Calculated properties

1. rock salt CsF (#225): rVV10 energy of formation -2.82 eV/atom; vs expt.: formation enthalpy = -553.4 kJ/mol (298.15 K, evaluated thermochemical data)
2. Mn5Si3-type Y₅Si₃: vdW-DF3-opt2 energy of formation -0.76 eV/atom
3. Ba2 In1 Se5 Sm1 (#36): GGA-PBEsol energy of formation -1.65 eV/atom
4. 1T-NiTe₂ (#164): r2SCAN+rVV10 energy of formation -0.24 eV/atom; vs expt.: formation enthalpy = -21 kcal/mol (298 K)
5. Ag2 I4 Mo1 O14 (#15): vdW-DF2 energy of formation -0.73 eV/atom
6. Ge3 Mo5 (#193): SCAN energy of formation -0.04 eV/atom
7. Cr1 O4 Sr1 (#14): RPBE energy of formation -2.31 eV/atom; vs expt.: formation enthalpy = -1435 kJ/mol (monoclinic)
8. CsCl-type TmAu (Pm-3m): r2SCANh energy of formation -0.96 eV/atom
9. defect chalcopyrite CdIn₂Te₄: optB86b-vdW energy of formation -0.32 eV/atom
10. Cd1 Cs2 Se8 Sn3 (#19): HSE06+D3 energy of formation -0.77 eV/atom
11. CdI2-type ZrSe₂: r2SCAN+D4 energy of formation -1.58 eV/atom
12. Ga3 Nb5 (#140): LDA energy of formation -0.37 eV/atom; vs expt.: formation enthalpy = -212 kJ/mol, or -0.275 eV per atom (give or take 0.018, by direct synthesis calorimetry)